[r2SCAN] PdCuSn [I4/mmm]: E_form = -0.24 eV per atom
[HSE12s] Pd7Ag6 [R-3m, rhombohedral], (10-11)-oriented surface, film 13.3 angstroms in thickness (remark: doubtful: it includes the strain energy of another functional's geometry): specific surface energy = 0.99 J/m²
[PET-MAD-S 1.6 (machine-learned potential)] KClF6 [R-3, rhombohedral]: volume = 13.8 Å^3/atom
[WC] InFeTa2O8 [Cm] (remark: doubtful: it includes the strain energy of another functional's geometry): E_form = -2.24 eV per atom
[SOGGA] Sc2Co3In [P63/mmc, hexagonal] (remark: doubtful): total magnetic moment per atom = 0.33 Bohr magnetons per atom
[HSE06] Li2MnTeO6 [C2, monoclinic], (100)-oriented surface, film 7.1 angstroms in thickness: specific surface energy = 1.22 J/m²
[optB88-vdW] Ba8Sr6Ir [R-3, rhombohedral]: electronic density of states near the Fermi level (within about 0.4 eV) = 0.997 states/eV per atom
[HSE06] Li3SbNi2O6 [C2/m, monoclinic], (010)-oriented surface, film 13.4 angstroms in thickness: total magnetic moment per atom = 0.33 Bohr magnetons per atom
[PBEsol] Co3CuAl4 [P4/mmm], (110) surface, 8.0 Å film: electronic density of states near the Fermi level (within about 0.2 eV) = 0.635 states/eV per atom
[PBEsol] TiMoAlC [P63mc, hexagonal]: electronic density of states near the Fermi level (within about 0.2 eV) = 0.437 states/eV per atom, arithmetic mean of the Voigt and Reuss shear moduli = 130.3 GPa, Hill Young's modulus EH = 314.1 GPa, elastic modulus C11 = 346.2 GPa, elastic modulus C12 = 80.39 GPa, elastic modulus C13 = 107.0 GPa
[PBEsol] CsNaCdO2 [C2/c]: effective mass of electrons = 0.30 m_0
[PET-MAD-S 1.6 (machine-learned potential)] ZnCdSn2Sb4 [I-4]: bulk elastic modulus = 42 GPa
[PBEsol] TaCuZn2, thin film exposing the (110) face, ~8 Å thick, outermost Cu replaced by Ni: average nearest-neighbor distance ⟨dNN⟩ = 2.527 Å, vertical distance between the top and bottom atoms = 5.952 Å, distance from a substituent to the closest unsubstituted atom of the slab = 2.416 Å
[TM] CaMg6Zn6 [P6/mmm]: electronic density of states near the Fermi level (within about 0.4 eV) = 0.308 states/eV per atom
[r2SCAN] RaBr4 [P-1, triclinic]: volume = 36.0 Å^3/atom
[BEEF-vdW] Au2SiSb5Se6 [P1, triclinic], intermediate pair configuration (remark: doubtful: it includes the strain energy of another functional's geometry): pairwise interaction energy ΔE_int (positive = repulsive) = 0.039 eV
[HSE06] Y2ScAlO6 [R-3, rhombohedral], (11-20)-oriented surface, film 8.2 angstroms in thickness: valence band maximum below the vacuum level = 7.00 eV
[HSE06] Na2H4BO4Cl [P4/nmm, tetragonal], Br substitutional on Cl (Br(Cl)), 1 of 4 replaced: computed widest band gap in the vicinity of the Fermi level = 6.649 eV, computed HOMO-LUMO gap = 6.649 eV
[revTPSS] Ti2Si [P-62m]: electronic density of states near the Fermi level (within about 0.4 eV) = 0.697 states/eV per atom
[PBEsol] Co2Al [I4/mcm]: volume = 11.8 Å^3/atom
[MACE-MPA-0 (machine-learned potential)] V5S8 [C2/m, monoclinic], Co substitutional on vanadium (Co(V)) (site 1 of 3), 1 of 10 replaced: substitution energy = 1.28 eV
[GFN1-xTB (tight binding)] W2TiMoSe8 [Pmm2, orthorhombic], P substitutional on Se (P(Se)) (next to 1 Ti and 2 W), 1 of 16 replaced (remark: doubtful: the cell isn't fully relaxed): electronic density of states near the Fermi level (within about 0.4 eV) = 0.396 states/eV per atom
[HSE06] Si [P21/m, monoclinic]: volume = 20.7 Å^3/atom; vs measured: Si (Fd-3m): volume = 20.02 Å³/atom (298 K, diffraction)
[HSE06+D3(BJ)] MnS2O6F2 [P-3, trigonal], free-standing 2D crystal, 2 layers thick: EA = 1.68 eV